Calculated properties

When trigonal InBN₂ (P3m1, #156) is calculated with PET-OMat-S (machine-learned potential), the atomic volume is 10.8 Å3/atom. When quartz-type aluminum orthoarsenate is calculated with DFT-PBE, the atomic volume is 14.6 Å3/atom. As measured, it has a volume of 13.68 Å³/atom (diffraction).